Calculated properties

At the PBE+D4 level, Al₂In₂N₃As (Pm) (+2.25% shear strain between [100] and [010]) shows a calculated electronic band gap of 0.00 eV.
According to PBEsol, ReMo₂TaS₈ (P-6m2) has a DOS near EF (about ±0.4 eV) of 0.386 states/eV per atom.
At the MACE-MPA-0 (machine-learned potential) level, FeCoPt (I4mm) shows a G_VRH of 82.94 GPa, a Hill-averaged Young's modulus of 218.1 GPa, a second-order elastic constant C11 of 346.2 GPa, a second-order elastic constant C12 of 77.46 GPa, a second-order elastic constant C13 of 168.2 GPa and a second-order elastic constant C33 of 249.2 GPa.
According to PET-OMAD-S (machine-learned potential), GaC (P63/mmc) has a lowest q = 0 optical phonon frequency ν_opt (minus sign if imaginary) of -84.48 cm⁻¹.
At the HSE06@PBE level, SnHfZn₂O₆ (R3) (+0.5% uniaxial strain along [11-20]) shows a calculated electronic band gap of 4.54 eV.
According to PBE, MgZnSSe (P3m1) (-1.2% biaxial strain in the (0001) plane) has an electron effective mass of 0.16 m₀.
At the PBEsol level, Mg₂GeSiAs₄ (I-4) (at 10 GPa) shows a lattice constant a of 6.185 Å, a unit-cell edge length c of 8.348 Å, a volumetric mass density of 4.670 g/cm^3, a mean NN distance of 2.348 Å and an average of the 4 shortest interatomic distances from the As site of 2.428 Å.
According to PBEsol, Al2B2N3As (Pmm2) (at 6 GPa) has a hole effective mass mh* harmonically averaged over directions of 0.301 m₀.
According to LDA, La2LuAlO6 (C2/m) (-1.6% uniaxial strain along [001]) has a hole effective mass mh* harmonically averaged over directions of 1.387 m₀, an energy relative to the unstrained structure of 2.750 meV per atom and an applied uniaxial stress (σ > 0 for tension) of -4.302 GPa.
At the optB86b-vdW level, ordered Sn₀.₁₂₅Ge₀.₁₂₅Si₀.₇₅ (Cm) (Cm order with 67% unlike pairs) (remark: doubtful: it includes the strain energy of another functional's geometry) shows a ΔE relative to the P-42m configuration of -5.624 meV per atom.
At the PBEsol level, ZnSiPAs (R3m) shows a N(EF) of 0.284 states/eV per atom and an average Fermi velocity of 4.506 10⁵ m/s.
According to SevenNet-l3i5 (machine-learned potential), Al₂Cu₅Ag (Amm2) has a G_VRH of 27.74 GPa and a Hill-averaged Young's modulus of 77.28 GPa.
According to PBEsol, B₄N₃As (Pmm2) has a V/N of 7.5 A^3/atom.
At the PBEsol level, SbO₂ (Fm-3m) shows a V/N of 12.0 A^3/atom. In the lab, SbO2 (Pna21) shows a volume of 12.90 Å³/atom (diffraction).
At the r2SCAN level, tetragonal SrC₂ (I4/mmm) (+3% uniaxial strain along [110], other dimensions held) (remark: without LO-TO splitting) shows a highest optical phonon frequency at Γ of 1905 cm⁻¹. Experimentally, unstrained SrC2 (I4/mmm) has a highest zone-centre phonon of 1850 cm⁻¹ (powder).
According to PBE, Y₂O₂Se (P-3m1) (+2% uniaxial strain along [0001]) has an average Poisson strain of -0.509 %.
At the r2SCAN level, AgIn (Pm-3m) shows a DOS near EF (about ±0.2 eV) of 0.374 states/eV per atom, an average Fermi velocity of 12.46 10⁵ m/s and a ΔE relative to P4/mmm of 37.42 meV per atom.
According to r2SCAN, HfMgCaGe₂ (Cmmm) (remark: doubtful: it includes the strain energy of another functional's geometry) has a ΔEf of -0.53 eV per atom.
At the PBE level, MoTiGe (R3m) shows a DOS near EF (about ±0.2 eV) of 0.956 states/eV per atom, an average Fermi velocity of 2.999 10⁵ m/s, a polarization-averaged intraband plasma energy of 4.478 eV, a ħω_p,ab of 4.483 eV, an ωp ∥ c of 4.469 eV and a mean ρ0 × λ over crystal directions of 10.26 10⁻¹⁶ Ω m².
At the r2SCAN+rVV10 level, NbVCN (Pmm2) (remark: doubtful: it includes the strain energy of another functional's geometry) shows a ΔEf of -0.87 eV per atom.
At the WC level, Sb2FeGaO6 (R3) (-3% biaxial strain in the (0001) plane) (remark: doubtful: the k-points may have missed a band edge, or a crossing of bands) shows a hole effective mass mh* harmonically averaged over directions of 1.882 m₀.
According to mBJ, LuBe₂N₂Cl (P-6m2) has an electron effective mass of 1.11 m₀.
According to r2SCAN, VTiO₄ (Pc) (remark: doubtful: it includes the strain energy of another functional's geometry) has a ΔEf of -2.96 eV per atom.
According to r2SCAN, Sn₂Ag₅Zr (Pmm2) has a V/N of 19.6 A^3/atom.
At the PBE+D3 level, ordered In₀.₄Ga₀.₆P (C2) (on the lattice of In2Ga3As5) shows a calculated minimum direct energy gap of 0.293 eV. As measured, In0.4Ga0.6P (alloy, F-43m) has an optical gap of 1.85 eV (continuous film 3-3.5 nm thick on GaP(111), ion-implanted and annealed, light absorption edge extrapolation).
At the r2SCAN level, a two-dimensional crystal of Sn₃TaSe₈ (+1% biaxial strain in its plane) shows an energy relative to the unstrained structure of 2.059 meV per atom and an average in-plane stress (tensile positive) of 0.797 N/m.
At the MACE-MPA-0 (machine-learned potential) level, SnZnO₃ (R32) shows a lowest q = 0 optical phonon frequency ν_opt (minus sign if imaginary) of 85.38 cm⁻¹.
According to PBE, ordered In₀.₂₅Ga₀.₇₅N (P3m1) (on the lattice of InAl3N4) has a hole effective mass mh* harmonically averaged over directions of 0.464 m₀.
According to LDA, rutile RuO₂ has a lowest q = 0 optical phonon frequency ν_opt (minus sign if imaginary) of 179.8 cm⁻¹.
At the PBEsol level, PbAgPt (Imma) (+2.25% shear strain between [010] and [100]) shows a DOS near EF (about ±0.2 eV) of 0.643 states/eV per atom.
According to PBEsol, VSi (Amm2) (remark: doubtful: it includes the strain energy of another functional's geometry) has a ΔE relative to Cmmm of -30.21 meV per atom.
At the PBEsol level, hexagonal CuSe (+1.6% uniaxial strain along [0001]) shows a lattice constant a of 3.960 Å, a unit-cell edge length c of 17.48 Å, a volumetric mass density of 5.981 g/cm^3, a mean NN distance of 2.354 Å, a d_min(Cu–first shell) of 2.286 Å and a d_max from Cu to its first coordination shell of 2.469 Å. As measured, unstrained CuSe (covellite type (B18), P63/mmc) has a = 3.94, c = 17.25 Å. As measured, unstrained CuSe (klockmannite (α), P63/mmc) has a density of 5.99 g/cm³.